Relaxed structures from a DFT study of Cu on Ta's site in LiTaO3 (R3c)

They can include metastable forms and reference structures, such as a clean host or a free molecule. Learned potentials proposed many of the starting structures, and made any amorphous part.

A periodic cell (CuLi38O114Ta37, charge +3, atomic moments summing to 2.7 μB), relaxed in r2SCAN with forces of up to 0.11 eV/Å left:
190
Lattice="7.706 10.3812 4.6005 12.8434 -1.483 -4.6005 -5.1374 11.8642 -4.6005" pbc="T T T"
O 8.596 11.893 -7.658
O 6.054 10.454 -7.591
O 8.434 8.896 -7.532
Li 5.047 8.876 -6.969
Li 10.325 8.858 -6.952
Cu 7.754 10.458 -6.953
Li 7.708 13.456 -6.93
Ta 10.238 5.924 -6.179
Ta 2.577 10.377 -6.179
Ta 10.258 14.831 -6.178
Li 12.8 7.468 -5.321
O 11.67 9.147 -5.261
O 12.19 3.026 -5.2
O 9.265 4.602 -5.202
O 6.813 5.724 -5.202
O 11.896 5.726 -5.205
O 9.605 7.483 -5.203
O 4.621 7.556 -5.219
O 1.589 9.061 -5.176
O 4.292 10.143 -5.231
O -0.917 10.189 -5.198
O 7.133 11.508 -5.177
O 1.932 11.898 -5.204
O 12.164 11.959 -5.198
O 4.12 13.478 -5.195
O 9.231 13.477 -5.218
O 6.783 14.496 -5.231
O 11.899 14.633 -5.2
O 9.617 16.345 -5.185
O 11.825 17.951 -5.204
O 9.007 10.289 -5.14
Li 10.279 2.977 -4.591
Li 2.524 7.367 -4.586
Li 0.011 11.88 -4.625
Li 12.812 16.315 -4.589
Li 7.683 16.372 -4.585
O 7.808 10.504 -4.51
Li 5.06 11.838 -4.465
Li 7.812 7.229 -4.393
Li 10.333 12.004 -4.44
Ta 10.248 0.025 -3.923
Ta 7.703 4.411 -3.87
Ta 0.005 8.922 -3.871
Ta -2.529 13.391 -3.944
Ta 2.554 13.353 -3.878
Ta 12.853 13.381 -3.862
Ta 10.261 17.775 -3.853
Ta 15.387 17.77 -3.932
Ta 12.809 4.488 -3.836
Ta 10.331 8.783 -3.8
Ta 4.934 8.91 -3.761
Ta 7.762 13.481 -3.798
O 6.161 7.648 -2.997
O 6.081 13.111 -2.955
O 8.635 -0.222 -2.909
O 5.773 1.539 -2.92
O 10.925 1.487 -2.89
O 3.571 3.15 -2.923
O 8.704 3.089 -2.901
O 13.84 3.154 -2.902
O 11.18 4.218 -2.881
O 6.048 4.251 -2.918
O 3.201 6.037 -2.928
O 8.331 5.958 -2.907
O 0.968 7.596 -2.858
O -1.619 8.691 -2.859
O 8.621 8.67 -2.932
O 13.736 8.724 -2.867
O 5.755 10.424 -2.933
O 10.858 10.426 -2.949
O 16.036 10.432 -2.927
O 3.555 12.029 -2.913
O 13.834 12.035 -2.913
O -1.632 12.055 -2.905
O 8.718 12.087 -2.888
O 0.884 13.145 -2.917
O 11.205 13.149 -2.902
O 16.323 13.14 -2.919
O -1.923 14.904 -2.93
O 3.203 14.872 -2.91
O 8.406 14.927 -2.875
O 13.503 14.912 -2.903
O 1 16.485 -2.924
O 6.153 16.46 -2.919
O 11.295 16.499 -2.876
O 16.412 16.489 -2.92
O 3.481 17.585 -2.922
O 8.61 17.601 -2.896
O 13.783 17.629 -2.897
O 10.894 19.322 -2.903
O 13.496 5.957 -2.849
O 11.239 7.513 -2.84
O 3.378 8.761 -2.842
O 0.588 10.419 -2.835
Li 7.675 1.456 -2.267
Li -0.053 5.932 -2.257
Li 5.145 5.949 -2.268
Li 5.136 14.823 -2.258
Li 15.416 14.814 -2.253
Li -0.008 14.887 -2.256
Li 7.703 19.307 -2.31
Li 10.245 5.876 -2.186
Li 15.415 5.92 -2.247
Li 7.689 10.378 -2.188
Li 12.816 10.399 -2.247
Li 10.335 14.859 -2.191
Li 2.497 10.462 -2.147
Ta 10.24 2.932 -1.572
Ta -0.008 3.007 -1.576
Ta 5.144 2.996 -1.59
Ta 7.697 7.422 -1.562
Ta 12.88 7.413 -1.551
Ta 17.945 7.404 -1.581
Ta -0.047 11.949 -1.584
Ta 5.12 11.87 -1.559
Ta 10.272 11.869 -1.555
Ta 15.389 11.852 -1.587
Ta 2.574 16.304 -1.588
Ta 12.887 16.326 -1.568
Ta 5.145 20.761 -1.577
Ta 2.522 7.359 -1.514
Ta 7.673 16.37 -1.529
O 1.672 2.797 -0.674
O 1.925 0.058 -0.633
O 4.144 1.642 -0.642
O 6.779 2.762 -0.614
O 4.476 4.503 -0.616
O 9.65 4.468 -0.601
O 1.546 6.065 -0.572
O 6.665 6.103 -0.646
O 11.832 6.1 -0.596
O 4.2 7.221 -0.616
O 9.331 7.194 -0.605
O 14.499 7.209 -0.583
O 1.899 8.937 -0.596
O 12.198 8.939 -0.595
O 17.312 8.946 -0.633
O 7.049 8.952 -0.623
O 9.262 10.543 -0.619
O 14.411 10.537 -0.605
O 4.096 10.567 -0.612
O 19.526 10.561 -0.646
O 1.569 11.642 -0.598
O 11.928 11.646 -0.626
O 6.773 11.655 -0.623
O 17.051 11.668 -0.619
O 4.49 13.413 -0.633
O 9.649 13.414 -0.598
O 14.758 13.393 -0.615
O 1.551 15 -0.618
O 6.693 15.002 -0.622
O 11.84 15.053 -0.6
O 4.208 16.12 -0.616
O 9.335 16.129 -0.603
O 1.906 17.844 -0.619
O 7.024 17.871 -0.583
O 4.14 19.436 -0.621
O 1.637 20.547 -0.636
Li 7.697 4.47 0.036
Li 10.279 8.901 0.045
Li 15.41 8.892 0.046
Li 2.557 13.337 0.047
Li 12.824 13.347 0.033
Li 7.689 13.358 0.047
Li 5.108 17.795 0.05
Li 2.549 4.451 0.068
Li 5.115 8.909 0.065
Ta 5.12 5.932 0.728
Ta 10.281 5.931 0.736
Ta 2.513 10.37 0.748
Ta 7.697 10.389 0.729
Ta 12.844 10.379 0.73
Ta 5.12 14.838 0.727
Ta 10.262 14.848 0.737
O 3.48 5.726 1.706
O 5.762 7.47 1.674
O 10.917 7.462 1.691
O 3.547 9.057 1.688
O 8.699 9.074 1.701
O 13.86 9.068 1.717
O 6.058 10.174 1.697
O 11.197 10.169 1.684
O 8.335 11.915 1.688
O 6.142 13.525 1.668
O 8.612 14.655 1.68
O 5.755 16.374 1.693
Li 7.693 7.414 2.284
Li 5.125 11.871 2.293
Li 10.271 11.882 2.289
Li 7.69 10.397 4.08

A periodic cell (CuLi16O48Ta15, charge +4, net moment 2 μB), relaxed in HSE06 with forces of up to 0.17 eV/Å left:
80
Lattice="5.1374 -8.8982 0 -5.1374 -8.8982 0 -5.1374 -2.9661 -9.201" pbc="T T T"
Li -5.07 -11.946 -9.174
Li -2.65 -16.332 -9.139
Li -2.562 -7.365 -9.133
Ta -5.148 -14.853 -8.533
Ta -7.604 -10.382 -8.511
Ta -2.573 -10.396 -8.491
Ta -5.182 -5.959 -8.518
O -4.305 -19.204 -7.772
O -1.599 -11.913 -7.666
O -4.465 -4.292 -7.707
O -4.095 -16.053 -7.452
O -6.728 -15.13 -7.467
O -4.624 -13.332 -7.463
O -4.206 -10.675 -7.499
O -7.053 -8.832 -7.502
O -4.107 -7.208 -7.497
O -1.578 -14.985 -7.419
O -6.84 -11.677 -7.383
O -1.922 -8.973 -7.42
Li -7.654 -13.461 -6.992
Li -2.723 -13.42 -7.001
Li -5.123 -17.632 -6.921
Li -5.119 -8.913 -6.854
Cu -0.088 -11.921 -6.775
Ta -2.509 -16.334 -6.167
Ta -5.162 -11.849 -6.156
Ta -2.613 -7.47 -6.177
Li -5.139 -14.839 -5.632
O 1.155 -12.02 -5.277
O -0.658 -10.864 -5.265
O -3.617 -17.616 -5.204
O -3.114 -14.73 -5.208
O -6.223 -13.176 -5.201
O -3.51 -12.152 -5.186
O -5.777 -10.339 -5.193
O -3.582 -8.761 -5.195
O -0.914 -7.7 -5.22
O -6.052 -7.641 -5.175
O -3.181 -5.892 -5.202
Li -2.502 -19.153 -4.466
O 0.136 -11.637 -4.512
Li -2.675 -10.44 -4.468
Li -5.012 -6.132 -4.415
Ta -5.134 -8.927 -3.856
Ta 0.081 -8.645 -3.77
Ta -2.459 -4.653 -3.775
Ta -2.844 -13.39 -3.741
O -1.575 -14.594 -2.968
O -1.979 -11.866 -2.962
O -1.571 -9.153 -2.971
O -2.054 -2.957 -3
O -1.625 -18.055 -2.903
O 0.936 -13.624 -2.945
O -4.111 -10.215 -2.895
O 1.006 -10.105 -2.921
O -4.53 -7.385 -2.895
O 0.759 -7.264 -2.789
O -4.357 -13.461 -2.738
O -1.594 -5.891 -2.748
Li -2.434 -16.347 -2.281
Li -0.027 -11.9 -2.259
Li -2.641 -7.555 -2.287
Li -0.114 -2.834 -2.297
Ta -0.033 -14.822 -1.593
Ta -2.544 -10.408 -1.586
Ta 2.517 -10.406 -1.595
Ta 0.008 -5.925 -1.432
O -1.08 -16.142 -0.683
O -3.115 -8.829 -0.672
O -0.944 -1.791 -0.703
O -0.663 -13.315 -0.612
O -3.554 -11.666 -0.56
O 1.546 -11.732 -0.619
O -0.909 -10.612 -0.623
O 1.931 -8.886 -0.597
O -3.546 -6.164 -0.555
O -0.929 -7.302 -0.527
O 1.631 -6.102 -0.486
O -0.709 -4.442 -0.502
Li -5.125 -8.934 -0.309

A periodic cell (CuLi16O48Ta15, charge +3, net moment 3 μB), relaxed in HSE06 with forces of up to 0.19 eV/Å left:
80
Lattice="5.1374 -8.8982 0 -5.1374 -8.8982 0 -5.1374 -2.9661 -9.201" pbc="T T T"
Li -2.606 -16.32 -9.153
Li -5.116 -11.919 -9.179
Li -2.572 -7.408 -9.15
Ta -5.155 -14.853 -8.521
Ta -7.701 -10.393 -8.505
Ta -2.577 -10.402 -8.487
Ta -5.147 -5.936 -8.485
O -4.296 -19.3 -7.671
O -1.647 -11.82 -7.578
O -4.398 -4.432 -7.552
O -6.736 -15.115 -7.456
O -1.603 -15.011 -7.454
O -4.606 -13.328 -7.467
O -4.224 -10.643 -7.507
O -1.931 -8.93 -7.461
O -7.101 -8.84 -7.513
O -4.118 -7.245 -7.501
O -4.125 -16.069 -7.44
O -6.8 -11.677 -7.438
Li -7.644 -13.45 -6.963
Li -2.703 -13.403 -6.996
Li -5.128 -17.684 -6.939
Cu 0.03 -11.816 -6.91
Li -5.148 -8.914 -6.887
Ta -2.512 -16.333 -6.18
Ta -5.167 -11.833 -6.185
Ta -2.621 -7.483 -6.181
Li -5.155 -14.849 -5.606
O -3.597 -17.595 -5.179
O -3.119 -14.718 -5.233
O -6.245 -13.158 -5.228
O -3.523 -12.141 -5.194
O -0.552 -10.8 -5.168
O -5.799 -10.336 -5.199
O -3.578 -8.783 -5.191
O -0.919 -7.735 -5.234
O -6.047 -7.641 -5.19
O -3.172 -5.915 -5.191
O 1.266 -11.985 -5.145
Li -2.524 -19.159 -4.471
O 0.152 -11.701 -4.491
Li -2.636 -10.456 -4.486
Li -5.015 -6.127 -4.415
Ta -5.139 -8.935 -3.867
Ta -2.84 -13.391 -3.752
Ta 0.067 -8.691 -3.775
Ta -2.474 -4.618 -3.786
O -1.569 -14.588 -2.986
O 0.928 -13.616 -2.953
O -1.989 -11.851 -2.965
O -2.016 -2.958 -2.95
O -1.626 -18.047 -2.889
O -4.133 -10.222 -2.888
O 1.017 -10.125 -2.895
O -1.591 -9.15 -2.948
O -4.538 -7.393 -2.899
O -4.358 -13.485 -2.767
O 0.731 -7.294 -2.806
O -1.593 -5.873 -2.789
Li -2.461 -16.318 -2.264
Li -0.028 -11.892 -2.267
Li -2.63 -7.52 -2.267
Li -0.092 -2.876 -2.233
Ta 0.004 -14.814 -1.585
Ta -2.554 -10.422 -1.59
Ta 2.524 -10.402 -1.574
Ta -0.026 -5.941 -1.433
O -1.072 -16.131 -0.681
O -3.169 -8.848 -0.663
O -0.659 -13.308 -0.611
O -3.566 -11.705 -0.605
O 1.553 -11.723 -0.599
O -0.924 -10.613 -0.615
O 1.918 -8.876 -0.602
O -3.504 -6.133 -0.634
O -0.929 -1.746 -0.649
Li -5.147 -8.892 -0.499
O -0.979 -7.3 -0.541
O 1.62 -6.111 -0.526
O -0.695 -4.43 -0.524

A periodic cell (CuLi16O48Ta15, charge +2, net moment 2 μB), relaxed in HSE06 with forces of up to 0.16 eV/Å left:
80
Lattice="5.1374 -8.8982 0 -5.1374 -8.8982 0 -5.1374 -2.9661 -9.201" pbc="T T T"
Li -2.572 -16.315 -9.169
Li -5.124 -11.901 -9.188
Li -2.589 -7.439 -9.156
Ta -5.161 -14.851 -8.53
Ta -7.724 -10.39 -8.493
Ta -2.554 -10.434 -8.47
Ta -5.127 -5.901 -8.466
O -4.291 -19.324 -7.668
O -6.734 -15.099 -7.455
O -1.608 -15.011 -7.474
O -4.593 -13.326 -7.478
O -1.611 -11.778 -7.539
O -4.228 -10.638 -7.508
O -1.939 -8.912 -7.488
O -7.091 -8.832 -7.518
O -4.116 -7.25 -7.501
O -4.447 -4.408 -7.538
O -4.131 -16.067 -7.443
O -6.791 -11.675 -7.445
Li -5.128 -17.701 -6.951
Li -2.674 -13.378 -7.017
Li -5.142 -8.909 -6.914
Li -2.559 -4.53 -6.939
Cu 0.058 -11.778 -6.706
Ta -2.505 -16.331 -6.187
Ta -5.165 -11.835 -6.194
Ta -2.619 -7.485 -6.186
Li -5.154 -14.865 -5.583
O -0.92 -7.766 -5.251
O -3.571 -17.564 -5.175
O -3.1 -14.703 -5.248
O -6.24 -13.158 -5.236
O -3.518 -12.13 -5.199
O -5.802 -10.341 -5.202
O -3.581 -8.782 -5.196
O -6.035 -7.635 -5.199
O -3.171 -5.921 -5.195
O 1.337 -11.923 -5.129
O -0.511 -10.656 -5.112
O 0.024 -11.851 -4.601
Li -2.586 -10.452 -4.528
Li 2.542 -10.319 -4.507
Li -5.008 -6.122 -4.417
Ta -5.154 -8.942 -3.862
Ta -2.831 -13.388 -3.767
Ta 0.06 -8.757 -3.8
Ta -2.484 -4.59 -3.806
O -1.571 -14.586 -2.986
O 0.929 -13.622 -2.957
O -2.003 -11.847 -2.96
O -1.639 -18.043 -2.896
O -4.143 -10.224 -2.888
O 1.019 -10.16 -2.897
O -1.604 -9.146 -2.94
O -4.539 -7.393 -2.909
O -1.988 -2.966 -2.927
O -4.343 -13.504 -2.787
O 0.69 -7.334 -2.82
O -1.599 -5.842 -2.805
Li -0.018 -11.881 -2.396
Li -2.619 -7.5 -2.266
Li -2.506 -16.32 -2.245
Li -0.086 -2.902 -2.198
Ta -0.002 -14.826 -1.586
Ta -2.564 -10.411 -1.59
Ta 2.536 -10.406 -1.577
Ta -0.024 -5.954 -1.447
O -1.063 -16.14 -0.673
O -3.18 -8.848 -0.653
O -0.66 -13.317 -0.61
O -3.562 -11.701 -0.599
O 1.56 -11.723 -0.598
O -0.931 -10.607 -0.618
O 1.927 -8.888 -0.595
O -0.999 -7.297 -0.554
O -3.509 -6.132 -0.638
O 1.618 -6.142 -0.552
O -0.926 -1.739 -0.643
O -0.665 -4.431 -0.537
Li -5.144 -8.9 -0.277

A periodic cell (CuLi16O48Ta15, charge +1, net moment 3 μB), relaxed in HSE06 with forces of up to 0.11 eV/Å left:
80
Lattice="5.1374 -8.8982 0 -5.1374 -8.8982 0 -5.1374 -2.9661 -9.201" pbc="T T T"
Li -5.123 -11.924 -9.173
Li -2.578 -7.396 -9.153
Ta -5.141 -14.853 -8.48
Ta -7.727 -10.374 -8.452
Ta -2.592 -10.378 -8.476
Ta -5.124 -5.88 -8.492
O -4.242 -19.344 -7.591
O -1.677 -11.738 -7.552
O -4.539 -4.307 -7.623
O -4.112 -16.089 -7.473
O -6.787 -15.047 -7.533
O -1.624 -15.008 -7.534
O -4.566 -13.282 -7.52
O -4.241 -10.603 -7.512
O -7.048 -8.828 -7.514
O -1.968 -8.85 -7.512
O -4.127 -7.188 -7.499
O -6.784 -11.688 -7.418
Li -7.753 -13.403 -7.076
Li -2.662 -13.365 -6.997
Li -5.118 -8.883 -6.883
Li -0.019 -8.868 -6.854
Cu -0.102 -11.624 -6.571
Ta -2.493 -16.307 -6.198
Ta -5.159 -11.863 -6.176
Ta -2.571 -7.413 -6.188
O -0.621 -10.227 -5.3
O -3.529 -17.53 -5.185
O -3.005 -14.669 -5.241
O -6.201 -13.137 -5.17
O -3.481 -12.115 -5.218
O -5.757 -10.327 -5.207
O -3.558 -8.716 -5.205
O -6.018 -7.628 -5.214
O -0.929 -7.572 -5.235
O -3.183 -5.854 -5.202
O -0.16 -12.944 -5.084
O 0.97 -12.342 -5.056
Li -2.495 -10.419 -4.666
Li -5.079 -14.926 -4.601
Li -2.466 -19.057 -4.427
Li -5.048 -6.097 -4.423
Ta -0.044 -8.953 -3.967
Ta -5.103 -8.927 -3.866
Ta -2.735 -13.345 -3.773
Ta -2.498 -4.601 -3.773
O -1.909 -11.823 -2.971
O 1.012 -10.205 -2.959
O -2.024 -2.922 -3.006
O -1.632 -18.022 -2.937
O -1.551 -14.597 -2.939
O -4.302 -13.534 -2.886
O -4.129 -10.229 -2.899
O -1.643 -9.122 -2.929
O -4.514 -7.377 -2.904
O 0.602 -7.332 -2.942
O 0.976 -13.612 -2.842
O -1.585 -5.858 -2.821
Li -2.583 -16.334 -2.343
Li 0.012 -11.881 -2.287
Li -2.607 -7.508 -2.22
Li -0.076 -2.942 -2.204
Ta -2.543 -10.383 -1.594
Ta 2.526 -10.375 -1.593
Ta -0.002 -14.846 -1.54
Ta 0.008 -6.033 -1.499
O -0.946 -1.741 -0.695
O -1.022 -16.161 -0.62
O -0.636 -13.32 -0.587
O -3.555 -11.685 -0.623
O 1.553 -11.691 -0.617
O -0.92 -10.611 -0.627
O 1.911 -8.853 -0.639
O -3.158 -8.848 -0.626
O -3.483 -6.152 -0.612
O 1.671 -6.131 -0.618
O -0.609 -4.436 -0.623
O -0.97 -7.302 -0.535
Li -5.144 -8.941 -0.056
Li -2.523 -4.439 -0.001

A periodic cell (CuLi16O48Ta15, net moment 2 μB), relaxed in HSE06 with forces of up to 0.16 eV/Å left:
80
Lattice="5.1374 -8.8982 0 -5.1374 -8.8982 0 -5.1374 -2.9661 -9.201" pbc="T T T"
Li -7.686 -16.31 -9.195
Li -2.556 -16.314 -9.163
Li -5.148 -11.84 -9.195
Li 0.016 -11.868 -9.068
Ta -5.13 -14.818 -8.485
Ta -7.753 -10.377 -8.466
Ta -2.55 -10.419 -8.462
Ta -5.128 -5.898 -8.454
O -4.235 -19.479 -7.535
O -4.116 -16.127 -7.527
O -6.759 -15.081 -7.52
O -1.627 -15.048 -7.506
O -4.524 -13.297 -7.51
O -6.741 -11.69 -7.503
O -1.574 -11.725 -7.532
O -4.214 -10.605 -7.517
O -1.916 -8.893 -7.492
O -7.083 -8.846 -7.513
O -4.117 -7.242 -7.509
O -4.483 -4.402 -7.516
Li -5.084 -17.764 -6.998
Li -5.153 -8.899 -6.894
Li -2.59 -4.489 -6.929
Li -2.5 -13.339 -6.827
Cu -0.055 -11.895 -6.345
Ta -2.567 -16.317 -6.184
Ta -5.158 -11.837 -6.196
Ta -2.576 -7.44 -6.194
O -3.601 -17.635 -5.237
O -3.212 -14.792 -5.223
O -1.043 -13.166 -5.228
O -6.228 -13.133 -5.238
O -3.572 -12.09 -5.182
O -0.739 -10.468 -5.18
O -5.781 -10.314 -5.226
O -3.586 -8.729 -5.218
O -0.924 -7.715 -5.22
O -6.077 -7.619 -5.207
O -3.163 -5.891 -5.226
O -3.546 -3.103 -5.177
Li 0.01 -14.754 -4.666
Li -2.674 -10.408 -4.552
Li 2.559 -10.325 -4.559
Li -5.089 -14.772 -4.544
Ta -2.493 -13.339 -3.937
Ta -5.143 -8.879 -3.876
Ta 0.041 -8.84 -3.838
Ta -2.526 -4.515 -3.827
O 1.015 -10.245 -2.966
O -1.646 -18.016 -2.928
O -1.55 -14.657 -2.914
O -4.192 -13.6 -2.926
O 0.936 -13.547 -2.941
O -1.946 -11.804 -2.922
O -4.122 -10.192 -2.924
O -1.602 -9.115 -2.908
O -4.493 -7.37 -2.91
O 0.681 -7.388 -2.879
O -1.537 -5.803 -2.913
O -1.923 -2.949 -2.904
Li -5.095 -11.889 -2.296
Li -0.003 -11.87 -2.285
Li -2.528 -16.304 -2.241
Li -2.548 -7.442 -2.222
Ta -0.007 -14.836 -1.583
Ta -2.566 -10.381 -1.58
Ta 2.586 -10.397 -1.582
Ta 0.049 -5.893 -1.534
O -1.002 -16.135 -0.618
O -0.616 -13.296 -0.629
O -3.567 -11.676 -0.608
O 1.567 -11.684 -0.619
O -0.928 -10.594 -0.613
O 1.948 -8.859 -0.631
O -3.18 -8.836 -0.636
O -0.99 -7.215 -0.605
O -3.499 -6.133 -0.621
O 1.666 -6.135 -0.588
O -0.619 -4.39 -0.606
O -0.931 -1.7 -0.613

A periodic cell (CuLi16O48Ta15, charge -1, net moment 1 μB), relaxed in HSE06 with forces of up to 0.17 eV/Å left:
80
Lattice="5.1374 -8.8982 0 -5.1374 -8.8982 0 -5.1374 -2.9661 -9.201" pbc="T T T"
Li -5.139 -11.848 -9.167
Li -7.653 -7.428 -9.166
Li -2.582 -7.41 -9.153
Li 0.012 -11.885 -9.081
Ta -5.138 -14.84 -8.484
Ta -7.765 -10.383 -8.469
Ta -2.54 -10.408 -8.462
Ta -5.136 -5.895 -8.472
O -4.236 -19.474 -7.529
O -4.145 -16.129 -7.476
O -6.782 -15.057 -7.504
O -1.634 -15.041 -7.519
O -4.542 -13.297 -7.488
O -6.755 -11.67 -7.47
O -1.592 -11.705 -7.487
O -4.215 -10.602 -7.518
O -1.938 -8.877 -7.487
O -7.082 -8.835 -7.523
O -4.123 -7.23 -7.503
O -4.534 -4.387 -7.53
Li -2.535 -13.343 -6.851
Li -5.144 -8.888 -6.876
Li -2.645 -4.47 -6.91
Li -0.008 -8.985 -6.827
Cu -0.066 -11.837 -6.317
Ta -2.553 -16.325 -6.191
Ta -5.152 -11.839 -6.192
Ta -2.57 -7.418 -6.182
O -3.552 -17.598 -5.192
O -3.162 -14.755 -5.244
O -6.209 -13.13 -5.203
O -3.542 -12.077 -5.203
O -5.771 -10.314 -5.213
O -3.567 -8.726 -5.205
O -6.058 -7.618 -5.213
O -0.927 -7.619 -5.205
O -3.185 -5.888 -5.206
O -3.558 -3.172 -5.2
O -0.95 -13.078 -5.093
O -0.607 -10.347 -5.136
Li -5.127 -5.871 -4.665
Li -2.544 -10.411 -4.632
Li -5.064 -14.868 -4.539
Li 2.601 -10.258 -4.449
Ta -2.538 -13.344 -3.922
Ta -5.122 -8.89 -3.851
Ta -0.028 -8.929 -3.915
Ta -2.515 -4.519 -3.829
Li -0.079 -11.843 -3.511
O 0.929 -13.543 -2.954
O -1.639 -18.026 -2.922
O -1.569 -14.649 -2.892
O -4.203 -13.584 -2.936
O -1.974 -11.792 -2.913
O -4.133 -10.186 -2.888
O 1.029 -10.215 -2.928
O -1.627 -9.095 -2.876
O -4.508 -7.36 -2.898
O 0.64 -7.373 -2.912
O -1.568 -5.806 -2.877
O -1.943 -2.945 -2.901
Li 2.571 -7.444 -2.292
Li -2.585 -7.452 -2.205
Li 0.024 -2.983 -2.24
Ta -0.019 -14.796 -1.576
Ta -2.524 -10.391 -1.567
Ta 2.536 -10.42 -1.566
Ta 0.05 -5.961 -1.556
O -0.993 -16.133 -0.603
O -0.651 -13.327 -0.553
O -3.558 -11.672 -0.594
O 1.948 -8.863 -0.61
O -3.183 -8.828 -0.623
O -0.983 -7.228 -0.578
O -3.504 -6.123 -0.623
O 1.668 -6.147 -0.592
O -0.594 -4.407 -0.628
O -0.934 -1.711 -0.631
O 1.601 -11.692 -0.531
O -0.947 -10.557 -0.536

A periodic cell (CuLi16O48Ta15, charge -1, net moment 3 μB), relaxed in HSE06 with forces of up to 0.15 eV/Å left:
80
Lattice="5.1374 -8.8982 0 -5.1374 -8.8982 0 -5.1374 -2.9661 -9.201" pbc="T T T"
Li -5.137 -11.845 -9.177
Li -7.65 -7.437 -9.163
Li -2.574 -7.412 -9.156
Li 0.02 -11.88 -9.068
Ta -5.125 -14.84 -8.488
Ta -7.768 -10.386 -8.469
Ta -2.534 -10.416 -8.457
Ta -5.127 -5.888 -8.46
O -4.228 -19.485 -7.522
O -4.139 -16.132 -7.483
O -6.767 -15.067 -7.51
O -1.626 -15.037 -7.508
O -4.528 -13.301 -7.491
O -6.743 -11.678 -7.487
O -1.583 -11.706 -7.498
O -4.216 -10.603 -7.523
O -1.943 -8.874 -7.482
O -7.085 -8.835 -7.524
O -4.125 -7.235 -7.505
O -4.496 -4.395 -7.497
Li -2.593 -4.49 -6.959
Li -5.144 -8.888 -6.881
Li -2.531 -13.335 -6.849
Li -0.01 -8.99 -6.828
Cu -0.042 -11.846 -6.294
Ta -2.557 -16.324 -6.189
Ta -5.156 -11.841 -6.197
Ta -2.566 -7.413 -6.186
O -3.558 -17.592 -5.193
O -3.191 -14.769 -5.236
O -6.231 -13.13 -5.223
O -3.556 -12.076 -5.197
O -5.754 -10.305 -5.224
O -3.562 -8.712 -5.199
O -6.063 -7.611 -5.212
O -0.937 -7.625 -5.198
O -3.194 -5.846 -5.242
O -3.559 -3.016 -5.156
O -0.999 -13.095 -5.097
O -0.606 -10.363 -5.12
Li 0.011 -14.753 -4.662
Li -2.549 -10.415 -4.63
Li -2.518 -19.158 -4.496
Li 0.064 -5.971 -4.532
Ta -2.548 -13.357 -3.926
Ta -5.119 -8.884 -3.853
Ta -0.021 -8.936 -3.913
Ta -2.518 -4.529 -3.829
Li -0.13 -11.859 -3.466
O 0.919 -13.537 -2.964
O -1.636 -18.031 -2.928
O -1.577 -14.651 -2.883
O -4.226 -13.591 -2.935
O -1.992 -11.801 -2.906
O -4.138 -10.179 -2.881
O 1.038 -10.237 -2.938
O -1.623 -9.106 -2.874
O -4.501 -7.351 -2.906
O 0.634 -7.381 -2.906
O -1.583 -5.813 -2.883
O -1.935 -2.954 -2.9
Li 2.567 -7.447 -2.293
Li -2.582 -7.458 -2.2
Li 0.026 -2.988 -2.241
Ta -0.026 -14.799 -1.577
Ta -2.527 -10.394 -1.565
Ta 2.548 -10.419 -1.568
Ta 0.054 -5.956 -1.552
O -0.996 -16.129 -0.605
O -0.643 -13.323 -0.56
O -3.559 -11.678 -0.588
O 1.949 -8.863 -0.619
O -3.192 -8.835 -0.621
O -0.993 -7.229 -0.587
O -3.504 -6.126 -0.622
O 1.664 -6.144 -0.59
O -0.598 -4.406 -0.619
O -0.929 -1.706 -0.619
O 1.614 -11.697 -0.535
O -0.943 -10.559 -0.54

A periodic cell (CuLi16O48Ta15, charge -2, net moment 2 μB), relaxed in HSE06 with forces of up to 0.12 eV/Å left:
80
Lattice="5.1374 -8.8982 0 -5.1374 -8.8982 0 -5.1374 -2.9661 -9.201" pbc="T T T"
Li -5.139 -11.821 -9.161
Li -7.663 -7.431 -9.174
Li -2.6 -7.432 -9.163
Li 0.004 -11.877 -9.001
Ta -5.136 -14.829 -8.488
Ta -7.753 -10.387 -8.47
Ta -2.539 -10.412 -8.468
Ta -5.128 -5.888 -8.463
O -4.199 -19.492 -7.5
O -4.138 -16.13 -7.485
O -6.771 -15.039 -7.492
O -1.621 -15.035 -7.494
O -4.505 -13.306 -7.492
O -6.71 -11.673 -7.498
O -1.561 -11.682 -7.505
O -4.209 -10.602 -7.515
O -1.941 -8.866 -7.499
O -7.079 -8.839 -7.518
O -4.124 -7.239 -7.513
O -4.505 -4.405 -7.506
Li -5.134 -8.897 -6.886
Li -2.465 -13.307 -6.818
Li -0.023 -9.02 -6.803
Li -2.646 -4.391 -6.846
Ta -2.574 -16.314 -6.187
Ta -5.138 -11.867 -6.187
Cu 0.001 -11.858 -6.247
Ta -2.564 -7.414 -6.184
O -3.559 -17.612 -5.203
O -3.194 -14.779 -5.216
O -6.15 -13.167 -5.215
O -3.518 -12.064 -5.201
O -5.767 -10.332 -5.216
O -3.574 -8.721 -5.212
O -6.073 -7.623 -5.206
O -0.933 -7.63 -5.209
O -3.201 -5.902 -5.21
O -1 -13.133 -5.125
O -0.604 -10.355 -5.126
O -3.546 -3.184 -5.108
Li -5.133 -5.888 -4.681
Li -2.542 -10.404 -4.645
Li 2.542 -10.391 -4.635
Li 0.003 -5.934 -4.52
Ta -2.53 -13.343 -3.912
Ta -5.139 -8.894 -3.856
Ta -0.021 -8.934 -3.905
Ta -2.593 -4.41 -3.911
Li 0.008 -11.865 -3.605
O -1.632 -18.014 -2.901
O -1.579 -14.656 -2.877
O -4.197 -13.559 -2.919
O 0.928 -13.576 -2.907
O -1.947 -11.799 -2.915
O -4.13 -10.194 -2.898
O 1.021 -10.203 -2.907
O -1.632 -9.089 -2.875
O -4.511 -7.375 -2.898
O 0.633 -7.375 -2.924
O -1.565 -5.748 -2.924
O -1.924 -2.928 -2.884
Li -2.564 -7.389 -2.255
Li 2.549 -7.417 -2.256
Li 0.018 -2.979 -2.231
Ta -0.015 -14.794 -1.574
Ta -2.529 -10.386 -1.574
Ta 2.547 -10.414 -1.57
Ta -0.002 -5.931 -1.6
O -1.011 -16.132 -0.61
O -3.564 -11.682 -0.609
O -3.196 -8.853 -0.604
O 1.937 -8.865 -0.611
O -1.016 -7.223 -0.613
O 1.625 -6.157 -0.608
O -3.513 -6.135 -0.605
O -0.614 -4.4 -0.619
O -0.933 -1.696 -0.604
O -0.655 -13.332 -0.54
O 1.605 -11.695 -0.538
O -0.951 -10.556 -0.533
